When cubic SrF2 is calculated with PET-OMAD-S (machine-learned potential), the GH is 35.48 GPa, the Young's modulus (Voigt–Reuss–Hill average) is 91.76 GPa, the C11 is 127.7 GPa, the C12 is 47.18 GPa, the C44 is 32.60 GPa and the Poisson's ratio νH in the Hill approximation is 0.293. Measurements on SrF2 (Fm-3m) find a shear modulus of 34.6 GPa (fluorite, 300 K, Hill average of single-crystal constants, ultrasonic pulse), a Young's modulus of 89 GPa, a C11 of 124 GPa (cubic, single crystal, 298 K), a C12 of 43.05 GPa (fluorite, single crystal, 300 K, ultrasonic), a C44 of 31.28 GPa (fluorite, single crystal, 300 K, ultrasonic) and a Poisson's ratio of 0.29.
We ran GFN1-xTB (tight binding) on gamma-AgI and found that its GH is 9.37 GPa, its Young's modulus (Voigt–Reuss–Hill average) is 26.16 GPa, its C11 is 49.87 GPa, its C12 is 37.87 GPa, its C44 is 12.63 GPa and its Poisson's ratio νH in the Hill approximation is 0.396. Experiment gives AgI (wurtzite, P63mc) a shear modulus of 4.39 GPa (298 K, Hill average of measured single-crystal constants, ultrasonic pulse). Experiment gives AgI (β, P63mc) a Young's modulus of 12 GPa and a Poisson's ratio of 0.4.
When B1 BaSe is calculated with DFT (PBEsol), the GH is 22.78 GPa, the Young's modulus (Voigt–Reuss–Hill average) is 57.51 GPa, the C11 is 93.66 GPa, the C12 is 13.69 GPa, the C44 is 15.34 GPa and the Poisson's ratio νH in the Hill approximation is 0.262.
When rhombohedral CdMgS2 in R3m is calculated with DFT (PBEsol), the GH is 17.61 GPa, the Young's modulus (Voigt–Reuss–Hill average) is 48.06 GPa, the C11 is 89.54 GPa, the C12 is 47.90 GPa and the C13 is 41.34 GPa.
When hexagonal MoAl5 in P6322 is calculated with PET-OMAD-S (machine-learned potential), the GH is 93.33 GPa, the Young's modulus (Voigt–Reuss–Hill average) is 224.9 GPa, the C11 is 235.5 GPa, the C12 is 62.34 GPa, the C13 is 68.68 GPa and the C33 is 275.5 GPa.
We ran PET-OMAD-S (machine-learned potential) on hexagonal CdPt in P-6m2 and found that its GH is 47.07 GPa, its Young's modulus (Voigt–Reuss–Hill average) is 128.3 GPa, its C11 is 196.9 GPa, its C12 is 116.7 GPa, its C13 is 129.4 GPa and its C33 is 281.4 GPa.
When hexagonal Zr2TaNbN4 in P-6m2 is calculated with MACE-MPA-0 (machine-learned potential), the GH is 154.2 GPa, the Young's modulus (Voigt–Reuss–Hill average) is 395.1 GPa, the C11 is 519.2 GPa, the C12 is 185.1 GPa, the C13 is 191.0 GPa and the C33 is 537.7 GPa.
We ran PET-OMAD-S (machine-learned potential) on B2 LuAu in Pm-3m and found that its GH is 34.34 GPa, its Young's modulus (Voigt–Reuss–Hill average) is 92.06 GPa, its C11 is 138.5 GPa, its C12 is 75.14 GPa, its C44 is 36.23 GPa and its Poisson's ratio νH in the Hill approximation is 0.341.
When tetragonal B3N2P in I-4m2 ((100) in-plane biaxial strain of -1%) is calculated with DFT (PBEsol), the GH is 260.7 GPa, the Young's modulus (Voigt–Reuss–Hill average) is 602.5 GPa, the total energy per atom referenced to zero strain is 3.438 meV per atom, the mean biaxial stress (tension positive) is -7.288 GPa and the Poisson's ratio νH in the Hill approximation is 0.156.
When cubic CdAl2O4 in Fd-3m (with the lattice vectors of ZnAl2O4) is calculated with PET-OMat-S (machine-learned potential), the GH is 57.09 GPa, the Young's modulus (Voigt–Reuss–Hill average) is 160.1 GPa, the C11 is 314.7 GPa, the C12 is 250.4 GPa, the C44 is 83.88 GPa and the Poisson's ratio νH in the Hill approximation is 0.402.
We ran DFT (PBEsol) on rock salt CaS and found that its GH is 42.15 GPa, its Young's modulus (Voigt–Reuss–Hill average) is 103.0 GPa, its C11 is 139.2 GPa, its C12 is 23.13 GPa, its C44 is 33.94 GPa and its Poisson's ratio νH in the Hill approximation is 0.222.
When zinc blende AlP ((001) in-plane biaxial strain of -2%) is calculated with DFT (PBEsol), the GH is 45.47 GPa, the Young's modulus (Voigt–Reuss–Hill average) is 117.5 GPa, the total energy per atom referenced to zero strain is 6.752 meV per atom, the mean biaxial stress (tension positive) is -2.694 GPa and the Poisson's ratio νH in the Hill approximation is 0.292.
We ran PBE+D3(BJ) on B2NP in Amm2 (-3% uniaxial strain along [100]) and found that its GH is 76.31 GPa, its Young's modulus (Voigt–Reuss–Hill average) is 198.8 GPa, its total energy per atom referenced to zero strain is 14.18 meV per atom, its uniaxial stress (+ tensile, − compressive) is -14.63 GPa and its Poisson's ratio νH in the Hill approximation is 0.303.
When LiTaF6 in R-3 is calculated with DFT (PBEsol), the GH is 8.03 GPa, the Young's modulus (Voigt–Reuss–Hill average) is 15.18 GPa, the C11 is 20.20 GPa, the C12 is -15.21 GPa and the C13 is 1.97 GPa.
When matlockite-type BaFCl in P4/nmm (at 3 GPa) is calculated with PET-OMAD-S (machine-learned potential), the GH is 22.08 GPa, the Young's modulus (Voigt–Reuss–Hill average) is 59.02 GPa, the C11 is 89.09 GPa, the C12 is 40.83 GPa, the C13 is 49.69 GPa and the C33 is 83.72 GPa. Experimentally, BaFCl (P4/nmm) at ambient pressure has a C11 of 71.9 GPa (sound velocities), a C12 of 28.2 GPa (sound velocities), a C13 of 31.9 GPa (sound velocities) and a C33 of 65.6 GPa (sound velocities).
We ran PET-OMAD-S (machine-learned potential) on low cristobalite (SiO2) (under 1.5 GPa pressure) and found that its GH is 36.13 GPa, its Young's modulus (Voigt–Reuss–Hill average) is 65.18 GPa, its C11 is 55.53 GPa, its C12 is 10.85 GPa, its C13 is -2.12 GPa and its C33 is 43.18 GPa. Measurements on SiO2 (P41212) at ambient pressure find a C11 of 59.4 GPa (single crystal, Brillouin scattering) and a C33 of 42.4 GPa (single crystal, Brillouin scattering). Measurements on SiO2 (P43212) at ambient pressure find a C12 of 3.8 GPa (Brillouin scattering) and a C13 of -4.4 GPa (Brillouin scattering). Measurements on SiO2 (low cristobalite, P41212) at ambient pressure find a Young's modulus of 65 GPa (296 K). Measurements on SiO2 (α-cristobalite, P41212) at ambient pressure find a shear modulus of 39.1 GPa (298 K, Voigt-Reuss-Hill average).
When TiTaGe2 in P4mm is calculated with PET-MAD-S 1.6 (machine-learned potential), the GH is 55.63 GPa, the Young's modulus (Voigt–Reuss–Hill average) is 145.8 GPa, the C11 is 198.8 GPa, the C12 is 68.82 GPa, the C13 is 78.55 GPa and the C33 is 337.1 GPa.
We ran MACE-MPA-0 (machine-learned potential) on monoclinic ZnOsO4 in P2/c and found that its GH is 43.24 GPa, its Young's modulus (Voigt–Reuss–Hill average) is 115.5 GPa, its Poisson's ratio νH in the Hill approximation is 0.336, its aggregate compressional wave velocity VP is 4.727 km s⁻¹, its aggregate shear-wave velocity VS is 2.350 km s⁻¹ and its Debye characteristic temperature from elastic data is 349.9 K.
We ran MACE-MPA-0 (machine-learned potential) on tetragonal Ti2CuIn in I4/mmm and found that its GH is 41.89 GPa, its Young's modulus (Voigt–Reuss–Hill average) is 110.8 GPa, its C11 is 127.0 GPa, its C12 is 84.44 GPa, its C13 is 95.23 GPa and its C33 is 140.5 GPa.
When NaCl-type MgTe is calculated with DFT (PBE), the GH is 31.19 GPa, the Young's modulus (Voigt–Reuss–Hill average) is 76.44 GPa, the C11 is 90.28 GPa, the C12 is 24.44 GPa and the C44 is 30.09 GPa.
We ran DFT (PBEsol) on trigonal ScYAlN3 in P3m1 and found that its GH is 122.8 GPa, its Young's modulus (Voigt–Reuss–Hill average) is 306.7 GPa, its C11 is 371.9 GPa, its C12 is 131.2 GPa and its C13 is 97.96 GPa.
We ran PET-OMAD-S (machine-learned potential) on rhombohedral TiNb2B6 in R-3m and found that its GH is 206.9 GPa, its Young's modulus (Voigt–Reuss–Hill average) is 480.7 GPa, its highest zone-center phonon frequency of the computed cell is 830.2 cm⁻¹, its ΔE_mix vs. P6/mmm TiB2 and P6/mmm NbB2 is -12.38 meV per atom, its Poisson's ratio νH in the Hill approximation is 0.162 and its aggregate compressional wave velocity VP is 9.083 km s⁻¹.
We ran DFT (PBEsol) on B1 NaH and found that its GH is 20.43 GPa, its Young's modulus (Voigt–Reuss–Hill average) is 47.79 GPa, its C11 is 47.76 GPa, its C12 is 12.28 GPa and its C44 is 22.45 GPa.
We ran DFT (PBEsol) on wurtzite BN (+4.5% shear deformation between [1-100] and [0001]) and found that its GH is 389.0 GPa, its Young's modulus (Voigt–Reuss–Hill average) is 873.3 GPa, its total energy per atom referenced to zero strain is 12.41 meV per atom, its shear component of the stress tensor is 14.99 GPa and its Poisson's ratio νH in the Hill approximation is 0.122. Experiment gives unstrained BN (cubic, F-43m) a shear modulus of 409 GPa and a Poisson's ratio of 0.12. Experiment gives unstrained BN (hexagonal, P63/mmc) a Young's modulus of 84 GPa (ceramic, hot-pressed, parallel direction).